Relaxed structures from a DFT study of K on Si's site in GeSi (F-43m)

They can include metastable forms and reference structures, such as a clean host or a free molecule. Learned potentials proposed many of the starting structures, and made any amorphous part.

A periodic cell (Ge27KSi26, charge -1, net moment 2 μB), relaxed in HSE06:
54
Lattice="-8.3202 0 8.3202 0 8.3202 8.3202 -8.3202 8.3202 0" pbc="T T T"
Ge -2.845 5.586 2.774
Ge -0.575 3.263 3.376
Si -6.883 6.964 4.06
Si -4.146 4.129 4.175
Si -9.73 9.561 4.194
Ge -5.548 5.59 5.471
Ge -5.514 10.993 5.527
Ge -8.272 8.228 5.552
Ge -11.099 10.999 5.555
Ge -8.309 13.898 5.631
Si -6.942 4.202 6.831
Si -9.71 6.879 6.934
Si -4.13 6.91 6.916
Si -12.459 9.556 6.921
Si -6.936 9.671 6.938
Si -9.716 12.443 6.925
Ge -4.932 3.282 7.729
Ge -8.309 5.51 8.332
Ge -5.525 8.279 8.314
Ge -2.729 10.994 8.309
Ge -8.319 11.062 8.323
Ge -5.53 13.823 8.32
Ge -11.005 13.907 8.331
Ge -11.091 8.227 8.373
Ge -16.379 8.428 8.575
Si -9.805 4.196 9.698
Si -6.924 6.916 9.715
Si -9.703 9.671 9.706
Si -4.146 9.669 9.723
K -15.237 10.979 9.705
Si -12.359 12.522 9.74
Si -6.927 12.452 9.714
Si -9.593 15.283 9.671
Si -12.581 6.961 9.762
Ge -14.11 8.436 10.853
Ge -8.326 8.279 11.115
Ge -11.113 10.996 11.127
Ge -5.536 11.058 11.103
Ge -13.859 13.832 11.101
Ge -8.32 13.824 11.11
Ge -11.083 16.543 11.06
Si -12.565 9.534 12.394
Si -9.721 6.907 12.51
Si -6.916 9.669 12.494
Si -9.686 12.402 12.483
Si -12.459 15.194 12.501
Si -15.22 12.515 12.598
Ge -11.084 8.342 13.873
Ge -8.329 10.995 13.91
Ge -11.084 13.77 13.879
Ge -13.903 16.54 13.877
Si -12.479 12.399 15.274
Si -9.601 9.531 15.356
Si -15.291 15.275 15.363

A periodic cell (Ge27KSi26, charge -1), relaxed in HSE06:
54
Lattice="-8.3202 0 8.3202 0 8.3202 8.3202 -8.3202 8.3202 0" pbc="T T T"
Ge -2.841 5.609 2.77
Ge -0.547 3.131 3.334
Si -6.893 6.979 4.063
Si -4.16 4.16 4.163
Si -9.727 9.527 4.196
Ge -5.553 5.612 5.476
Ge -5.525 10.999 5.531
Ge -8.277 8.227 5.582
Ge -11.088 11.083 5.563
Ge -8.301 13.934 5.634
Si -6.911 4.184 6.816
Si -4.129 6.924 6.914
Si -12.448 9.523 6.924
Si -9.688 6.849 6.954
Si -6.932 9.673 6.95
Si -9.689 12.482 6.951
Ge -4.972 3.151 7.753
Ge -8.294 5.457 8.345
Ge -5.533 8.269 8.322
Ge -2.741 10.998 8.316
Ge -8.309 11.068 8.331
Ge -5.524 13.832 8.315
Ge -11.004 13.939 8.339
Ge -11.056 8.224 8.369
Ge -16.378 8.462 8.581
Si -9.818 4.183 9.728
Si -6.924 6.891 9.716
Si -9.689 9.673 9.71
Si -4.161 9.672 9.723
K -15.234 11.01 9.709
Si -12.348 12.506 9.693
Si -6.925 12.471 9.716
Si -9.591 15.302 9.681
Si -12.576 6.975 9.752
Ge -14.111 8.454 10.848
Ge -8.316 8.269 11.11
Ge -11.11 11 11.115
Ge -5.54 11.068 11.1
Ge -13.877 13.771 11.084
Ge -8.326 13.833 11.117
Ge -11.112 16.545 11.065
Si -12.57 9.546 12.389
Si -9.724 6.924 12.513
Si -6.915 9.671 12.481
Si -9.697 12.407 12.488
Si -12.486 15.167 12.474
Si -15.268 12.5 12.611
Ge -11.089 8.362 13.872
Ge -8.325 10.997 13.899
Ge -11.086 13.788 13.874
Ge -13.893 16.544 13.851
Si -12.472 12.407 15.263
Si -9.602 9.545 15.359
Si -15.28 15.298 15.368

A periodic cell (Ge27KSi26, charge +1), relaxed in DD-RSH-CAM:
54
Lattice="-8.3202 0 8.3202 0 8.3202 8.3202 -8.3202 8.3202 0" pbc="T T T"
Ge -2.837 5.625 2.793
Ge -0.523 3.132 3.302
Si -4.178 4.174 4.143
Si -6.942 6.95 4.076
Si -9.776 9.553 4.247
Ge -5.529 5.623 5.483
Ge -5.529 10.993 5.524
Ge -2.763 2.829 5.556
Ge -8.276 8.243 5.592
Ge -8.322 13.94 5.627
Si -6.92 4.195 6.826
Si -9.701 6.854 6.94
Si -4.124 6.952 6.913
Si -12.389 9.554 6.865
Si -6.927 9.681 6.951
Si -9.668 12.491 6.972
Ge -5.021 3.131 7.796
Ge -2.694 5.621 8.316
Ge -5.527 8.285 8.32
Ge -2.734 11 8.32
Ge -8.303 11.062 8.337
Ge -5.508 13.786 8.306
Ge -8.285 5.503 8.354
Ge -11.047 8.243 8.365
Ge -16.383 8.33 8.573
Si -9.812 4.196 9.719
Si -6.924 6.929 9.716
Si -12.565 6.953 9.698
Si -9.689 9.681 9.714
Si -4.159 9.684 9.717
K -15.237 10.959 9.724
Si -12.36 12.503 9.706
Si -6.924 12.463 9.715
Si -9.608 15.267 9.743
Ge -14.123 8.341 10.841
Ge -8.319 8.286 11.114
Ge -11.116 10.992 11.112
Ge -5.544 11.065 11.096
Ge -13.888 13.813 11.072
Ge -8.334 13.785 11.132
Ge -11.124 16.564 11.069
Si -12.599 9.562 12.362
Si -9.724 6.952 12.517
Si -6.92 9.684 12.481
Si -9.709 12.386 12.495
Si -12.473 15.168 12.486
Si -15.255 12.503 12.601
Ge -13.887 16.565 13.837
Ge -11.085 8.388 13.874
Ge -8.319 11 13.903
Ge -11.086 13.773 13.875
Si -12.465 12.386 15.252
Si -9.576 9.57 15.382
Si -15.217 15.266 15.35

A periodic cell (Ge27KSi26, net moment 1 μB), relaxed in DD-RSH-CAM:
54
Lattice="-8.3202 0 8.3202 0 8.3202 8.3202 -8.3202 8.3202 0" pbc="T T T"
Ge -0.512 3.093 3.296
Si -6.916 6.99 4.056
Si -4.176 4.181 4.151
Si -9.783 9.547 4.253
Ge -5.549 5.64 5.472
Ge -5.519 10.995 5.522
Ge -2.787 2.813 5.578
Ge -8.279 8.239 5.589
Si -6.912 4.196 6.812
Si -9.697 6.85 6.947
Si -4.124 6.949 6.91
Si -12.417 9.524 6.894
Si -6.929 9.685 6.949
Si -9.679 12.5 6.968
Ge -4.975 3.155 7.756
Ge -8.288 5.48 8.349
Ge -5.53 8.283 8.32
Ge -2.732 10.998 8.31
Ge -8.306 11.071 8.335
Ge -5.517 13.82 8.311
Ge -11.003 13.962 8.334
Ge -11.05 8.227 8.378
Ge -16.362 8.428 8.59
Si -9.81 4.183 9.723
Si -6.924 6.913 9.715
Si -12.579 6.972 9.737
Si -9.691 9.685 9.715
Si -4.159 9.686 9.718
K -15.216 11.014 9.689
Si -12.345 12.512 9.698
Si -6.926 12.478 9.716
Si -9.589 15.309 9.71
Ge -14.13 8.431 10.825
Ge -11.153 5.619 11.099
Ge -8.317 8.281 11.111
Ge -11.119 10.998 11.12
Ge -5.544 11.072 11.097
Ge -13.882 13.793 11.076
Ge -8.331 13.825 11.123
Ge -11.122 16.559 11.07
Si -12.588 9.546 12.37
Si -9.725 6.945 12.515
Si -6.92 9.684 12.483
Si -9.697 12.4 12.486
Si -12.48 15.164 12.482
Si -15.261 12.495 12.601
Ge -13.899 16.549 13.843
Ge -11.086 8.386 13.871
Ge -8.327 11 13.907
Ge -11.087 13.773 13.876
Ge -16.63 13.938 13.944
Si -12.474 12.397 15.264
Si -9.585 9.548 15.373
Si -15.261 15.29 15.366

A periodic cell (Ge27KSi26, charge -1), relaxed in DD-RSH-CAM with forces of up to 0.11 eV/Å left:
54
Lattice="-8.3202 0 8.3202 0 8.3202 8.3202 -8.3202 8.3202 0" pbc="T T T"
Ge -2.828 5.597 2.773
Ge -0.49 3.047 3.276
Si -6.907 7.001 4.052
Si -4.168 4.169 4.168
Si -9.773 9.541 4.243
Ge -5.563 5.638 5.462
Ge -5.525 10.99 5.526
Ge -8.287 8.231 5.589
Ge -11.136 11.092 5.608
Ge -8.308 13.922 5.623
Si -6.906 4.193 6.808
Si -4.128 6.932 6.912
Si -12.464 9.496 6.941
Si -9.689 6.839 6.959
Si -6.936 9.675 6.955
Si -9.699 12.491 6.96
Ge -4.911 3.209 7.697
Ge -8.29 5.453 8.349
Ge -5.534 8.27 8.322
Ge -2.736 10.989 8.313
Ge -8.316 11.072 8.331
Ge -5.525 13.826 8.315
Ge -10.991 13.967 8.349
Ge -11.058 8.207 8.382
Ge -16.353 8.478 8.597
Si -9.803 4.166 9.729
Si -6.926 6.893 9.717
Si -9.691 9.673 9.71
Si -4.165 9.674 9.724
K -15.171 11.033 9.655
Si -12.337 12.52 9.691
Si -6.929 12.47 9.718
Si -9.58 15.328 9.696
Si -12.583 6.966 9.762
Ge -14.128 8.467 10.825
Ge -8.318 8.27 11.111
Ge -11.117 10.997 11.115
Ge -5.54 11.071 11.105
Ge -13.882 13.769 11.081
Ge -8.33 13.833 11.118
Ge -11.12 16.55 11.077
Si -12.58 9.537 12.377
Si -9.727 6.929 12.515
Si -6.915 9.67 12.484
Si -9.696 12.4 12.488
Si -12.491 15.155 12.477
Si -15.271 12.486 12.598
Ge -11.091 8.374 13.873
Ge -8.324 10.993 13.907
Ge -11.087 13.777 13.877
Ge -13.905 16.526 13.853
Si -12.476 12.396 15.265
Si -9.592 9.535 15.367
Si -15.292 15.289 15.374

A periodic cell (Ge27KSi26, charge -2, net moment 1 μB), relaxed in DD-RSH-CAM:
54
Lattice="-8.3202 0 8.3202 0 8.3202 8.3202 -8.3202 8.3202 0" pbc="T T T"
Ge -2.854 5.577 2.76
Ge -0.652 3.315 3.442
Si -6.881 6.961 4.051
Si -9.685 9.532 4.132
Si -4.135 4.114 4.181
Ge -5.556 5.572 5.463
Ge -8.281 8.214 5.545
Ge -11.096 10.957 5.539
Ge -5.526 10.99 5.513
Ge -8.311 13.898 5.631
Si -6.942 4.184 6.828
Si -9.703 6.866 6.935
Si -4.139 6.898 6.908
Si -12.502 9.531 6.949
Si -6.945 9.663 6.929
Si -9.738 12.433 6.897
Ge -4.887 3.304 7.67
Ge -8.317 5.478 8.32
Ge -5.536 8.267 8.306
Ge -2.732 10.985 8.305
Ge -8.331 11.062 8.305
Ge -5.535 13.819 8.31
Ge -11.006 13.899 8.324
Ge -11.091 8.214 8.359
Ge -16.357 8.464 8.596
Si -9.807 4.187 9.694
Si -6.93 6.891 9.707
Si -9.706 9.663 9.693
Si -4.155 9.658 9.718
K -15.247 11.039 9.718
Si -6.933 12.444 9.704
Si -12.368 12.517 9.721
Si -9.591 15.285 9.651
Si -12.588 6.964 9.757
Ge -14.139 8.454 10.822
Ge -11.088 16.526 11.05
Ge -8.329 8.267 11.102
Ge -11.123 10.99 11.11
Ge -5.536 11.056 11.1
Ge -13.86 13.804 11.096
Ge -8.327 13.819 11.102
Si -12.579 9.523 12.377
Si -9.727 6.899 12.499
Si -6.918 9.657 12.482
Si -9.696 12.392 12.478
Si -12.474 15.182 12.48
Si -15.236 12.517 12.59
Ge -11.094 8.335 13.863
Ge -8.333 10.983 13.904
Ge -11.088 13.776 13.869
Ge -13.905 16.525 13.867
Si -12.479 12.392 15.261
Si -9.603 9.516 15.355
Si -15.303 15.284 15.363

A periodic cell (Ge27KSi26, charge -3), relaxed in DD-RSH-CAM:
54
Lattice="-8.3202 0 8.3202 0 8.3202 8.3202 -8.3202 8.3202 0" pbc="T T T"
Ge -2.693 2.703 0.011
Ge -5.519 2.74 2.779
Ge -0.87 3.659 3.651
Si -6.837 6.942 4.068
Si -9.696 9.648 4.122
Si -4.155 4.165 4.177
Ge -5.595 5.511 5.539
Ge -8.282 8.243 5.489
Ge -11.086 11.014 5.525
Ge -8.272 2.679 5.615
Si -9.646 6.857 6.908
Si -4.124 6.879 6.906
Si -12.428 9.635 6.884
Si -6.93 9.671 6.897
Si -9.703 12.464 6.894
Si -6.799 4.03 6.989
Ge -8.259 5.456 8.302
Ge -11.06 8.237 8.286
Ge -5.519 8.277 8.289
Ge -13.805 10.818 8.347
Ge -8.318 11.06 8.294
Ge -11.057 13.81 8.338
Ge -16.382 8.313 8.506
Si -12.461 12.367 9.6
Si -9.625 15.208 9.626
Si -9.842 4.321 9.709
Si -6.905 6.896 9.696
Si -12.595 7.031 9.683
Si -9.697 9.661 9.683
Si -4.129 9.664 9.71
Si -6.919 12.445 9.697
K -15.965 10.668 10.081
Ge -14.134 8.47 10.796
Ge -13.804 13.773 11.016
Ge -11.038 16.543 11.042
Ge -11.238 5.692 11.083
Ge -8.304 8.283 11.093
Ge -11.116 11.008 11.09
Ge -8.308 13.816 11.113
Si -12.568 9.54 12.359
Si -12.435 15.167 12.428
Si -9.727 6.958 12.506
Si -6.893 9.655 12.488
Si -9.663 12.36 12.482
Si -15.222 12.547 12.503
Ge -13.853 11.021 13.789
Ge -13.817 16.545 13.843
Ge -11.099 8.375 13.879
Ge -11.056 13.773 13.85
Ge -16.606 13.918 13.912
Si -12.451 12.38 15.238
Si -15.231 15.26 15.29
Si -9.578 9.533 15.358
Ge -13.827 13.802 16.612

A periodic cell (Ge27KSi26, charge -1, net moment 2 μB), relaxed in DD-RSH-CAM:
54
Lattice="-8.3202 0 8.3202 0 8.3202 8.3202 -8.3202 8.3202 0" pbc="T T T"
Ge -2.846 5.586 2.774
Ge -0.582 3.268 3.383
Si -6.882 6.968 4.056
Si -4.144 4.128 4.176
Si -9.727 9.555 4.191
Ge -5.548 5.59 5.47
Ge -5.512 10.988 5.525
Ge -8.269 8.226 5.553
Ge -11.1 10.996 5.555
Ge -8.309 13.897 5.631
Si -6.944 4.2 6.832
Si -9.71 6.879 6.934
Si -4.128 6.911 6.914
Si -12.464 9.55 6.925
Si -6.936 9.672 6.94
Si -9.719 12.442 6.922
Ge -4.924 3.287 7.722
Ge -8.308 5.511 8.332
Ge -5.523 8.279 8.312
Ge -2.726 10.989 8.307
Ge -8.319 11.065 8.323
Ge -5.528 13.822 8.319
Ge -11.004 13.907 8.33
Ge -11.089 8.225 8.376
Ge -16.365 8.435 8.589
Si -9.804 4.195 9.695
Si -6.924 6.918 9.715
Si -9.702 9.672 9.706
Si -4.148 9.67 9.723
K -15.237 10.998 9.705
Si -12.36 12.521 9.743
Si -6.927 12.454 9.713
Si -9.589 15.286 9.671
Si -12.585 6.965 9.763
Ge -14.124 8.444 10.838
Ge -8.327 8.278 11.117
Ge -11.116 10.991 11.128
Ge -5.536 11.061 11.104
Ge -13.86 13.834 11.1
Ge -8.321 13.823 11.112
Ge -11.084 16.54 11.057
Si -12.573 9.527 12.387
Si -9.722 6.908 12.511
Si -6.916 9.67 12.492
Si -9.687 12.398 12.484
Si -12.459 15.193 12.501
Si -15.217 12.514 12.597
Ge -11.084 8.348 13.873
Ge -8.331 10.991 13.913
Ge -11.084 13.768 13.879
Ge -13.906 16.537 13.876
Si -12.478 12.396 15.274
Si -9.594 9.524 15.364
Si -15.291 15.277 15.367

A periodic cell (Ge27KSi26, charge -1), relaxed in DD-RSH-CAM with forces of up to 0.19 eV/Å left:
54
Lattice="-8.3202 0 8.3202 0 8.3202 8.3202 -8.3202 8.3202 0" pbc="T T T"
Ge -2.842 5.61 2.771
Ge -0.554 3.15 3.341
Si -6.891 6.978 4.052
Si -4.156 4.156 4.167
Si -9.708 9.525 4.177
Ge -5.553 5.613 5.475
Ge -5.518 10.989 5.524
Ge -8.269 8.229 5.579
Ge -11.088 11.067 5.564
Ge -8.303 13.935 5.634
Si -6.922 4.189 6.815
Si -4.129 6.922 6.913
Si -12.466 9.521 6.944
Si -9.693 12.479 6.948
Si -9.691 6.861 6.95
Si -6.929 9.674 6.951
Ge -4.963 3.173 7.742
Ge -8.303 5.46 8.338
Ge -5.531 8.266 8.322
Ge -2.729 10.991 8.306
Ge -8.312 11.066 8.329
Ge -5.526 13.825 8.316
Ge -11.003 13.941 8.338
Ge -11.059 8.224 8.377
Ge -16.351 8.471 8.607
Si -9.82 4.188 9.718
Si -6.925 6.885 9.716
Si -9.689 9.674 9.713
Si -4.159 9.677 9.717
K -15.235 11.042 9.707
Si -12.345 12.511 9.701
Si -6.924 12.461 9.717
Si -9.583 15.303 9.681
Si -12.588 6.974 9.754
Ge -14.136 8.466 10.823
Ge -8.317 8.266 11.111
Ge -11.118 10.991 11.12
Ge -5.538 11.063 11.104
Ge -13.87 13.772 11.091
Ge -8.325 13.825 11.114
Ge -11.113 16.548 11.059
Si -12.58 9.526 12.378
Si -9.726 6.923 12.513
Si -6.921 9.675 12.484
Si -9.698 12.404 12.488
Si -12.482 15.174 12.478
Si -15.259 12.505 12.616
Ge -11.089 8.36 13.873
Ge -8.335 10.99 13.91
Ge -11.084 13.786 13.876
Ge -13.898 16.547 13.852
Si -12.472 12.404 15.263
Si -9.59 9.521 15.371
Si -15.281 15.298 15.376
